Computed values

## Be5S4Se (I-4m2)
PET-OMAD-S (machine-learned potential) results
remark: without LO-TO splitting
maximum zone-center phonon frequency (no LO-TO splitting): 643 1/cm

## cubic inverse perovskite Ca3GeO
revPBE+D3(BJ) results
heat of formation: -1.7 eV/atom

## MgZn2O3 (Cm), +2.4% biaxial strain in the (100) plane
DFT (LDA) results
calculated lowest direct bandgap: 1.425 eV
experiment: MgZn2O3 (alloy, P63mc): band gap = 3.99 eV (film, optical transmission)

## MgGeSi2O6 (R3)
DFT (LDA) results
remark: doubtful: it includes the strain energy of another functional's geometry
heat of formation: -2.6 eV/atom

## In2PAs (Pm)
PET-OMat-S (machine-learned potential) results
heat of formation: -0.2 eV/atom

## TiSi3C4 (R3m)
GFN1-xTB (tight binding) results
calculated VBM–CBM gap: 0.7 eV

## NaGdGa6 (P4/mmm), -4.5% biaxial strain in the (110) plane, other dimensions held
DFT-PBE results
D(E) averaged from about 0.2 eV below to about 0.2 eV above EF: 0.440 states/eV per atom
spin polarisation in the vicinity of the Fermi level: -8.50 %
maximum spin magnetic moment on a single atom: 6.789 μ_B
energy difference ΔE with respect to the unstrained lattice: 32.56 meV/atom
average in-plane normal stress (+ tensile, − compressive): -6.449 GPa

## TiHf2NbO8 (Cmmm), under biaxial strain of +1.6% in the (001) plane
DFT-PBEsol results
remark: doubtful
D(E) averaged from about 0.4 eV below to about 0.4 eV above EF: 0.305 states/eV per atom
spin polarisation in the vicinity of the Fermi level: 47.50 %

## LaY3O6 (Cm), +1.6% uniaxial strain along [001]
DFT-PBE results
calculated lowest direct bandgap: 4.255 eV

## Zn2HfTiO6 (C2/m)
MACE-MPA-0 (machine-learned potential) results
V/N: 13 Å^3/atom

## Ge4SSeTe2 (Pm)
DFT (LDA) results
remark: doubtful: the gap is so narrow that the bands may be inverted
mh* (harmonic average over directions): 0.220 m₀

## Li3Co2AgO6 (C2/m)
SevenNet-0 (machine-learned potential) results
V/N: 10 Å^3/atom

## PdAu6AgIn2 (P3m1)
AM05 results
remark: doubtful: it includes the strain energy of another functional's geometry
heat of formation: 0.0 eV/atom

## ZrTiN2I2 (Pmm2), -0.8% uniaxial strain along [100]
optB88-vdW results
energy difference ΔE with respect to the unstrained lattice: 0.700 meV/atom
uniaxial stress (tension positive): -1.200 GPa

## CdSnS2 (R3m), ε_[1-100] = +1.5%, uniaxial
r²SCAN+rVV10 results
CBM effective mass: 0.42 m₀

## Hf2Zr2AuCu (C2/m), under biaxial strain of -1.5% in the (010) plane
DFT-PBEsol results
D(E) averaged from about 0.2 eV below to about 0.2 eV above EF: 0.561 states/eV per atom
energy difference ΔE with respect to the unstrained lattice: 5.499 meV/atom
average in-plane normal stress (+ tensile, − compressive): -2.994 GPa

## CsAu3S2 (P-3m1)
DFT-PBEsol results
calculated lowest direct bandgap: 1.926 eV

## beta-Ga2O3 (C2/m), under biaxial strain of +3% in the (001) plane
DFT-PBEsol results
maximum first-shell bond length around gallium: 2.117 Å
lattice strain Δd/d0 of the (001) planes: -1.729 %

## stishovite (SiO2) (P42/mnm), at 6 GPa
GW (G0W0 from PBE) results
calculated VBM–CBM gap: 8.2 eV
experiment: SiO2 (P42/mnm) at ambient pressure: optical gap = 8.75 eV (single crystal, 290 K, optical absorption threshold)

## Cs2CaH2Cl2 (P4/mmm), in the unit cell of Rb2CaH2Cl2
DFT (LDA) results
mh* (harmonic average over directions): 1.739 m₀

## Ga2TeSe (P3m1), under biaxial strain of -0.8% in the (0001) plane
PET-OMat-S+D3(BJ) (machine-learned potential) results
V/N: 27 Å^3/atom

## Janus SnSSe (P3m1)
PBE+D3(BJ) results
mh* (harmonic average over directions): 0.707 m₀

## TiCo6Ge6 (P6/mmm)
DFT-PBE results
V/N: 13 Å^3/atom

## TiV2NbO8 (Pm), +2.25% shear, axes [010] and [100]
PET-OMat-S (machine-learned potential) results
remark: doubtful
energy difference ΔE with respect to the unstrained lattice: 0.612 meV/atom
shear stress τ: 0.479 GPa